Calculated properties

Formula, Symmetry, Functional, Result, experiment
CaO₃, "Aea2, orthorhombic", HSE, theoretical minimum direct band gap 4.79 eV; D_calc 2.99 g/cm³; energy relative to the most stable decomposition products 107 meV/atom, -
InS, Pnnm, HSE, theoretical minimum direct band gap 2.55 eV, "smallest direct gap = 2.58 eV (orthorhombic, single crystal, 10 K, optical absorption)"
BaZnOS, Cmcm, HSE, theoretical minimum direct band gap 3.69 eV; theoretical band gap with SOC 3.40 eV, "band gap = 3.9 eV (powder, diffuse reflectance)"
Ga₂GeTe, "I4̄2d, tetragonal", HSE, theoretical minimum direct band gap 1.13 eV, -
Ag₂CdGeSe₂S₂, "C2, monoclinic", HSE, theoretical minimum direct band gap 1.30 eV; theoretical band gap with SOC 1.26 eV, -
K₂Sn₂Se₃, "I2₁3, cubic", HSE, theoretical minimum direct band gap 1.54 eV; theoretical band gap with SOC 1.30 eV, -
WSiO₅, "C2/c, monoclinic", HSE, theoretical minimum direct band gap 3.86 eV; theoretical band gap with SOC 3.80 eV, -
thortveitite-type Sc₂Ge₂O₇, "C2/m, monoclinic", HSE, theoretical minimum direct band gap 6.36 eV, -